Simulation summary

At the revPBE level, CeB6 (space group Pm-3m) shows a spin moment of Ce of 0.77 μB. In experiments on it, the ordered moment is 0.7 μB (CaB6 type, for Ce, 1.3 K). According to optB88-vdW, cubic cerium nitride (CeN) (space group Fm-3m) has a spin moment of Ce of 0.37 μB. At the DFT-HSE06 level, CaC2-type cerium dicarbide shows a spin moment of Ce of 0.94 μB. In the lab, it shows an ordered moment of 1.74 μB (for Ce, at 5 K, by neutron diffraction, on a powder). According to BLYP, C15 Laves phase CeIr2 has a spin moment of Ce of 0.41 μB. At the BEEF-vdW level, tetragonal CeRu2Si2 (space group I4/mmm) shows a spin moment of Ce of 0.00 μB. According to HSEsol, cubic Laves phase cerium dialuminide has a spin moment of Ce of 1.11 μB. When it is measured, the ordered moment is 0.63 μB (for Ce, site-averaged ordered moment). At the HSEsol level, CeWO4Cl (space group Pc) shows a spin moment of Ce of 0.95 μB. According to optB86b-vdW, orthorhombic CeRhAs (space group Pnma) has a spin moment of Ce of 0.00 μB. At the DFT-r2SCAN level, hexagonal Ce3Al shows a spin moment of Ce of 0.80 μB. At the r2SCAN0 level, hexagonal CeNi2Al3 (space group P6/mmm) shows a spin moment of Ce of 0.99 μB. According to r2SCAN+rVV10, Ce7Ni3 (space group P63mc) (remark: it relaxed far from the starting structure) has a spin moment of Ce of 0.43 μB. At the SCAN level, orthorhombic cerium tritelluride (CeTe3) (space group Cmcm) shows a spin moment of Ce of 0.91 μB.